Calculated properties

With LDA, we obtain for LaYTi2O6 in P-3m1 a formation energy of -3.53 eV per atom. With r²SCAN, we obtain for orthorhombic strontium barium titanium oxide SrBaTi2O6 in Amm2 a formation energy of -3.43 eV per atom. With RPBE, we obtain for monoclinic yttrium orthoniobate in P2/c a formation energy of -3.08 eV per atom. With SevenNet-l3i5 (machine-learned potential), we obtain for trigonal Ta3V3C2N in P3 a formation energy of -0.62 eV per atom. With rev-vdW-DF2, we obtain for trigonal SnSi2CGe2 in P3m1 a formation energy of 0.29 eV per atom. Calculations on rhombohedral intermetallic Fe4Co3 in R3 with PBEsol (remark: doubtful: it includes the strain energy of another functional's geometry) yield a formation energy of 0.09 eV per atom. With LDA, we obtain for monoclinic tantalum platinum nickel silicide TaPtNi2Si4 in Pm (remark: doubtful: it includes the strain energy of another functional's geometry) a formation energy of -0.42 eV per atom. Calculations on tetragonal silver lutetium oxide AgLuO2 in I4_1/amd with PBE (remark: doubtful) yield a formation energy of -2.10 eV per atom. Calculations on orthorhombic ScBN2 in Amm2 with PET-OMAD-S (machine-learned potential) (remark: doubtful: it includes the strain energy of another functional's geometry) yield a formation energy of -0.95 eV per atom. With MACE-MPA-0 (machine-learned potential), we obtain for tetragonal intermetallic AuCuIn4 in I422 a formation energy of -0.08 eV per atom. With PBEsol+D3, we obtain for cubic cadmium gallium sulfide in Fd-3m a formation energy of -0.74 eV per atom. Calculations on Mn3Ru3In2C2 in P-4m2 with r²SCAN (remark: doubtful: it includes the strain energy of another functional's geometry) yield a formation energy of -0.01 eV per atom. With r²SCAN, we obtain for TiSi3C4 in P3m1 (remark: doubtful: it includes the strain energy of another functional's geometry) a formation energy of -0.28 eV per atom. Calculations on WC2 in P63/mmc with PBEsol yield a formation energy of 1.12 eV per atom. With r²SCAN, we obtain for an isolated sheet of Cr2Te2P (remark: not the ground state) a formation energy of -0.36 eV per atom. With PBE, we obtain for orthorhombic osmium diantimonide in Pnnm a formation energy of -0.01 eV per atom. Experimentally, OsSb2 (Pnnm) has a formation enthalpy of -22.2 kJ/mol (powder, high-temperature direct synthesis calorimetry). Calculations on rhombohedral scandium orthoaluminate in R3c with MS2 (remark: doubtful: it includes the strain energy of another functional's geometry) yield a formation energy of -3.45 eV per atom. With r²SCAN, we obtain for monoclinic tantalum titanium carbide Ta3Ti2C5 in C2/m a formation energy of -0.92 eV per atom. Calculations on monoclinic hafnium tungsten niobium nitride Hf2W2NbN5 in Cm with PBE (remark: doubtful: it includes the strain energy of another functional's geometry) yield a formation energy of -0.85 eV per atom. With PBEsol, we obtain for monoclinic Ge11Si in Cm (remark: doubtful: it includes the strain energy of another functional's geometry) a formation energy of 0.01 eV per atom. With PBEsol, we obtain for rhombohedral lead zirconium tin oxide Pb2ZrSnO6 in R3m a formation energy of -2.05 eV per atom. With PBE+D3(BJ), we obtain for monoclinic indium gallium aluminum arsenide In2GaAl2As5 in Cm (remark: doubtful: it includes the strain energy of another functional's geometry) a formation energy of -0.27 eV per atom. With PBE, we obtain for rhombohedral H2TaBiS6 in R3 (remark: doubtful: it includes the strain energy of another functional's geometry) a formation energy of -0.03 eV per atom. With PET-OMat-S (machine-learned potential), we obtain for LaGa2 in P6/mmm a formation energy of -0.70 eV per atom. Experiment gives it a formation enthalpy of -207 kJ/mol (298.15 K, liquid gallium solution calorimetry).